TaTl$_3$Te$_2$Se$_2$ (space group Fmm2, orthorhombic) was studied in HSE06+D3, where its theoretical smallest valence-to-conduction band separation at the same k-point equals 1.70 eV, its mass per unit volume equals 7.67 g cm⁻³ and its E$_{hull}$ (compound itself excluded from the hull) equals 104 meV per atom.
Within HSE06 hybrid DFT, Nd$_2$O$_2$Se (space group I4/mmm, tetragonal) (remark: 4f levels left out) is found to have a theoretical smallest valence-to-conduction band separation at the same k-point of 3.39 eV.
BaTeO$_3$ (space group P2$_1$/m, monoclinic) was studied in HSE06 hybrid DFT, where its theoretical smallest valence-to-conduction band separation at the same k-point equals 3.88 eV. As measured, BaTeO3 (P21/m) has a smallest direct gap of 3.8 eV (powder, diffuse reflectance).
ZnSeO$_3$ (space group Pnma, orthorhombic) was studied in HSE06 hybrid DFT, where its theoretical smallest valence-to-conduction band separation at the same k-point equals 5.39 eV.
Within HSE06+D3, ZrZn$_2$ON$_2$ (space group R3m, rhombohedral) is found to have a theoretical smallest valence-to-conduction band separation at the same k-point of 2.87 eV and a mass per unit volume of 6.20 g cm⁻³.
Within HSE06 hybrid DFT, In2AlTeI3 (space group P21) is found to have a theoretical smallest valence-to-conduction band separation at the same k-point of 1.82 eV.
LiSbF6 (space group R-3) was studied in HSE06 hybrid DFT, where its theoretical smallest valence-to-conduction band separation at the same k-point equals 7.80 eV.
Within r2SCAN meta-GGA, Rb$_2$Te$_2$S (space group Cc, monoclinic) is found to have a theoretical smallest valence-to-conduction band separation at the same k-point of 1.04 eV.
Ba2CdTeO6 (space group Fm-3m) was studied in HSE06 hybrid DFT, where its theoretical smallest valence-to-conduction band separation at the same k-point equals 2.97 eV. In the lab, Ba2CdTeO6 (I4/m) shows a band gap of 3.3 eV (powder, diffuse reflectance).
Within HSE06 hybrid DFT, InBa$_2$O$_3$Cl (space group P4/nmm, tetragonal) is found to have a theoretical smallest valence-to-conduction band separation at the same k-point of 4.19 eV.
Within HSE06 hybrid DFT, Ruddlesden-Popper TiSr$_2$O$_4$ is found to have a theoretical smallest valence-to-conduction band separation at the same k-point of 3.71 eV.
ordered Ba$_{0.5}$Sr$_{0.5}$ZrO$_3$ (space group Fm$\bar{3}$m, cubic) was studied in HSE06 hybrid DFT, where its theoretical smallest valence-to-conduction band separation at the same k-point equals 4.79 eV.
cubic GaP was studied in HSE06 hybrid DFT, where its theoretical smallest valence-to-conduction band separation at the same k-point equals 2.72 eV, its mass per unit volume equals 4.09 g cm⁻³ and its E$_{hull}$ (compound itself excluded from the hull) equals -453 meV per atom. Measurements on GaP (F-43m) find a smallest direct gap of 2.78 eV (zincblende, 300 K) and a density of 4138 kg/m³ (zincblende, 298 K).
Within r2SCAN+rVV10, CdCl$_2$O$_6$ (space group Fdd2, orthorhombic) is found to have a theoretical smallest valence-to-conduction band separation at the same k-point of 3.87 eV.
Within r2SCAN+rVV10, LaTlTe$_4$ (space group P4/nbm, tetragonal) is found to have a theoretical smallest valence-to-conduction band separation at the same k-point of 1.32 eV.
Within HSE06 hybrid DFT, CdCl$_2$ (space group P$\bar{3}$m1, trigonal) is found to have a theoretical smallest valence-to-conduction band separation at the same k-point of 5.13 eV. In the lab, CdCl2 (R-3m) shows a band gap of 6.4 eV (single crystal, near-normal-incidence reflectance).
Within HSE06 hybrid DFT, r-BS (space group R-3m) is found to have a theoretical smallest valence-to-conduction band separation at the same k-point of 4.37 eV.
SrNaSb (space group P4/nmm, tetragonal) was studied in HSE06 hybrid DFT, where its theoretical smallest valence-to-conduction band separation at the same k-point equals 1.56 eV.
Al$_2$Be$_3$Si$_6$O$_{18}$ beryl was studied in r2SCAN meta-GGA, where its theoretical smallest valence-to-conduction band separation at the same k-point equals 6.22 eV. In the lab, Al2Be3Si6O18 (P6/mcc) shows a band gap of 8.9 eV (single crystal, 300 K, estimate from VUV reflection and luminescence excitation spectra).
AlGaO$_3$ (space group Pna2$_1$, orthorhombic) was studied in GGA-PBEsol, where its theoretical smallest valence-to-conduction band separation at the same k-point equals 3.46 eV. Measurements on AlGaO3 (alloy, R-3c) find a band gap of 6.45 eV (film, XPS energy-loss onset).
Within HSE06 hybrid DFT, Be4P6N12S (space group Cm) is found to have a theoretical smallest valence-to-conduction band separation at the same k-point of 4.66 eV.
Within HSE06 hybrid DFT, LuNa$_3$Cl$_6$ (space group P2$_1$/c, monoclinic) is found to have a theoretical smallest valence-to-conduction band separation at the same k-point of 6.78 eV.
MoBe$_2$MgO$_6$ (space group R$\bar{3}$, rhombohedral) was studied in HSE06 hybrid DFT, where its theoretical smallest valence-to-conduction band separation at the same k-point equals 3.75 eV.
LuCuOSe (space group P4/nmm) was studied in HSE06 hybrid DFT, where its theoretical smallest valence-to-conduction band separation at the same k-point equals 2.30 eV.
Within HSE06 hybrid DFT, NaNbSeS (space group P63mc) is found to have a theoretical smallest valence-to-conduction band separation at the same k-point of 1.64 eV.
Within GGA-PBE, ZrCu$_2$GeS$_4$ (space group Pm, monoclinic) is found to have a theoretical smallest valence-to-conduction band separation at the same k-point of 0.57 eV.
Within HSE06+D3, NaN$_3$ (space group P4/mbm, tetragonal) is found to have a theoretical smallest valence-to-conduction band separation at the same k-point of 4.79 eV and a mass per unit volume of 2.13 g cm⁻³. In the lab, NaN3 (hexagonal, R-3m) shows a density of 1.846 g/cm³ (293 K).
Within HSE06 hybrid DFT, Y2O2Se (space group P-3m1) is found to have a theoretical smallest valence-to-conduction band separation at the same k-point of 3.38 eV, a mass per unit volume of 5.58 g cm⁻³ and an E$_{hull}$ (compound itself excluded from the hull) of -79 meV per atom.
zinc-blende AlSb was studied in HSE06 hybrid DFT, where its theoretical smallest valence-to-conduction band separation at the same k-point equals 2.31 eV. Experiment gives it a smallest direct gap of 2.3 eV (zincblende, 295 K, critical point E0, electroreflectance).
Within HSE06 hybrid DFT, Be$_3$N$_2$ (space group Ia$\bar{3}$, cubic) is found to have a theoretical smallest valence-to-conduction band separation at the same k-point of 4.57 eV. Measurements on Be3N2 (Ia-3) find a band gap of 3.8 eV (film, ellipsometry).
Ta$_2$Zr$_2$Ca$_3$N$_8$ (space group C2, monoclinic) was studied in HSE06 hybrid DFT, where its theoretical smallest valence-to-conduction band separation at the same k-point equals 2.24 eV.
WN$_2$ (space group P$\bar{6}$m2, hexagonal) was studied in HSE06 hybrid DFT, where its theoretical smallest valence-to-conduction band separation at the same k-point equals 2.00 eV.